Computed values

[HSE] rhombohedral Y3N2 [No. 166]: electronic DOS in a window of about ±0.2 eV centered on the Fermi energy = 0.425 states/eV per atom
[vdW-DF2] AlB2-type CrB2 [No. 191], -1% biaxial strain in the (0001) plane: electronic DOS in a window of about ±0.2 eV centered on the Fermi energy = 0.645 states/eV per atom, average band velocity magnitude at E_F = 3.224 10⁵ m/s, spin polarisation in the vicinity of the Fermi level = 28.52 %, largest local magnetic moment (spin contribution) = 0.954 Bohr magnetons, ΔE vs. the undeformed cell = 2.926 meV/atom, average in-plane stress (tensile positive) = -6.308 GPa; vs expt.: unstrained CrB2 (hexagonal C32 (AlB2-type), P6/mmm): ordered moment = 0.5 μB (single crystal, for Cr, neutron scattering)